We ran DFT-PBEsol on InAl₂Sn (Fm-3m, #225) (on the lattice of InGa2Sn) (remark: doubtful) and found that its density of states within about 0.2 eV of the Fermi level is 0.448 states/eV per atom and its mean Fermi velocity is 12.03 10⁵ m/s. When PbGe₃Si (Imm2, #44) is calculated with mBEEF, the density of states within about 0.2 eV of the Fermi level is 0.059 states/eV per atom. When BePbSb₂ (I-42d, #122) (-1% biaxial strain in the (100) plane) is calculated with DFT (r2SCAN), the density of states within about 0.2 eV of the Fermi level is 0.102 states/eV per atom, the energy relative to the unstrained cell is 1.406 meV/atom and the mean in-plane stress, positive in tension is -0.771 GPa. When FeB-type TiSi (+1% biaxial strain in the (001) plane) is calculated with DFT (r2SCAN), the density of states within about 0.2 eV of the Fermi level is 0.278 states/eV per atom, the energy relative to the unstrained cell is 2.963 meV/atom and the mean in-plane stress, positive in tension is 3.188 GPa. We ran DFT (LDA) on SrLaInSn (F-43m, #216) and found that its density of states within about 0.2 eV of the Fermi level is 0.715 states/eV per atom and its mean Fermi velocity is 5.396 10⁵ m/s. We ran DFT-PBEsol on Sr2Cu3Sn (R-3m) and found that its density of states within about 0.2 eV of the Fermi level is 0.480 states/eV per atom, its shear modulus (Hill average) is 26.78 GPa, its Young's modulus (Hill average) is 69.60 GPa, its elastic constant C11 is 94.73 GPa, its elastic constant C12 is 33.60 GPa and its elastic constant C13 is 41.87 GPa. When Fe3Ge (Pm-3m) (+1.6% biaxial strain in the (001) plane) is calculated with DFT (LDA), the density of states within about 0.2 eV of the Fermi level is 0.943 states/eV per atom, the mean Fermi velocity is 2.106 10⁵ m/s, the spin polarisation near the Fermi level is -67.21 % and the largest spin moment on one atom is 2.220 μB. Experiment gives unstrained Fe3Ge (Pm-3m) an ordered moment of 2.2 μB (for Fe, by magnetisation measurements). We ran PBEsol+D3(BJ) on CaLiBi (I4/mmm, #139) and found that its density of states within about 0.2 eV of the Fermi level is 0.298 states/eV per atom. We ran r2SCAN+SOC on Zr₂InAs (R3m, #160) and found that its density of states within about 0.2 eV of the Fermi level is 0.507 states/eV per atom and its mean Fermi velocity is 3.909 10⁵ m/s. When W₂Co₃Al (Cmmm, #65) (-1.2% biaxial strain in the (001) plane) is calculated with hybrid DFT (HSE06), the density of states within about 0.2 eV of the Fermi level is 0.357 states/eV per atom, the energy relative to the unstrained cell is 5.986 meV/atom and the mean in-plane stress, positive in tension is -6.253 GPa. We ran DFT (LDA) on Hf₄AlAsN₂ (P-6m2, #187) and found that its density of states within about 0.2 eV of the Fermi level is 0.305 states/eV per atom. When Hg₂SnGeSb₄ (I-4, #82) is calculated with DFT-PBEsol, the density of states within about 0.2 eV of the Fermi level is 0.080 states/eV per atom. We ran DFT-PBEsol on Nb₃CrC₄ (Pm-3m, #221) and found that its density of states within about 0.2 eV of the Fermi level is 0.363 states/eV per atom, its spin polarisation near the Fermi level is 4.49 % and its largest spin moment on one atom is 1.906 μB. When NaCl-type GaTe (-3% uniaxial strain along [111], other dimensions held) is calculated with hybrid DFT (HSE06), the density of states within about 0.2 eV of the Fermi level is 0.375 states/eV per atom, the mean Fermi velocity is 11.88 10⁵ m/s, the energy relative to the unstrained cell is 3.071 meV/atom and the uniaxial stress, positive in tension is -1.480 GPa. We ran hybrid DFT (HSE06) on TaZrVN₃ (P-6, #174) (on the lattice of TaNbVN3) and found that its density of states within about 0.2 eV of the Fermi level is 0.229 states/eV per atom. When WNi₄ (I4/mmm, #139) is calculated with DFT (r2SCAN), the density of states within about 0.2 eV of the Fermi level is 1.251 states/eV per atom, the spin polarisation near the Fermi level is -49.79 % and the largest spin moment on one atom is 0.817 μB. When Ti₃Mo₃AgAl (R3, #146) is calculated with DFT-PBEsol, the density of states within about 0.2 eV of the Fermi level is 1.199 states/eV per atom, the shear modulus (Hill average) is 60.85 GPa, the Young's modulus (Hill average) is 163.7 GPa, the elastic constant C11 is 252.7 GPa, the elastic constant C12 is 147.7 GPa and the elastic constant C13 is 134.1 GPa. We ran DFT-PBEsol on Mg₂In (P-62m, #189) (remark: doubtful) and found that its density of states within about 0.2 eV of the Fermi level is 0.342 states/eV per atom. We ran optB88-vdW on 1T-PtSe₂ (P-3m1, #164) (+0.75% shear strain between [11-20] and [0001]) and found that its density of states within about 0.2 eV of the Fermi level is 0.191 states/eV per atom, its mean Fermi velocity is 3.496 10⁵ m/s, its energy relative to the unstrained cell is 0.082 meV/atom and its shear stress is 0.158 GPa. When PdNi₂AgIn₂ (Cmmm, #65) is calculated with DFT (r2SCAN), the density of states within about 0.2 eV of the Fermi level is 0.548 states/eV per atom. We ran r2SCAN+rVV10 on TiCuAl₄ (Amm2, #38) and found that its density of states within about 0.2 eV of the Fermi level is 0.312 states/eV per atom, its Drude plasma energy (mean over directions) is 4.069 eV and its resistivity times mean free path, ρλ (mean over directions) is 18.57 10⁻¹⁶ Ω m². When Mg₄SnC₂Sb (P-6m2, #187) is calculated with HSE12s, the density of states within about 0.2 eV of the Fermi level is 0.484 states/eV per atom. When Ba₂ScO₄ (I4/mmm, #139) is calculated with DFT-PBEsol (remark: doubtful: two programs disagree under PBEsol), the density of states within about 0.2 eV of the Fermi level is 1.115 states/eV per atom. When Nb2W (I4/mmm) is calculated with DFT (r2SCAN), the density of states within about 0.2 eV of the Fermi level is 0.955 states/eV per atom, the mean Fermi velocity is 5.376 10⁵ m/s, the Drude plasma energy (mean over directions) is 7.536 eV, the Drude plasma energy (in the basal plane) is 7.962 eV, the Drude plasma energy (along c) is 6.602 eV and the resistivity times mean free path, ρλ (mean over directions) is 5.845 10⁻¹⁶ Ω m². We ran optB88-vdW+U on CaFeCoP2 (I-4m2) (on the lattice of BaFeCoP2) and found that its density of states within about 0.2 eV of the Fermi level is 0.483 states/eV per atom. When Sn₄PbGeSi₂ (Cm, #8) (+1.5% biaxial strain in the (001) plane) is calculated with DFT-PBEsol, the density of states within about 0.2 eV of the Fermi level is 0.144 states/eV per atom, the energy relative to the unstrained cell is 3.270 meV/atom and the mean in-plane stress, positive in tension is 1.137 GPa. We ran OFR2 on LiMgLaPd₂ (I-4m2, #119) and found that its density of states within about 0.2 eV of the Fermi level is 0.480 states/eV per atom. When Al₂Ni₃In (R-3m, #166) is calculated with r2SCAN+rVV10, the density of states within about 0.2 eV of the Fermi level is 0.418 states/eV per atom. When Ag₄Li₂InGa (Cmmm, #65) (on the lattice of Ag4Zn2InGa) is calculated with r2SCAN+SOC, the density of states within about 0.2 eV of the Fermi level is 0.305 states/eV per atom. We ran DFT (r2SCAN) on Ti₂Au₂C (R-3m, #166) and found that its density of states within about 0.2 eV of the Fermi level is 0.420 states/eV per atom, its Drude plasma energy (mean over directions) is 2.216 eV, its Drude plasma energy (in the basal plane) is 2.075 eV, its Drude plasma energy (along c) is 2.474 eV, its resistivity times mean free path, ρλ (mean over directions) is 29.97 10⁻¹⁶ Ω m² and its resistivity times mean free path, ρλ (in the basal plane) is 32.02 10⁻¹⁶ Ω m². When Sc₂ZrN₃ (P-3m1, #164) is calculated with DFT-PBEsol, the density of states within about 0.2 eV of the Fermi level is 0.172 states/eV per atom, the shear modulus (Hill average) is 174.2 GPa, the Young's modulus (Hill average) is 417.4 GPa, the elastic constant C11 is 463.3 GPa, the elastic constant C12 is 112.6 GPa and the elastic constant C13 is 118.4 GPa. We ran DFT (LDA) on TaPtNi₂ (I4/mmm, #139) and found that its density of states within about 0.2 eV of the Fermi level is 0.411 states/eV per atom and its mean Fermi velocity is 4.320 10⁵ m/s.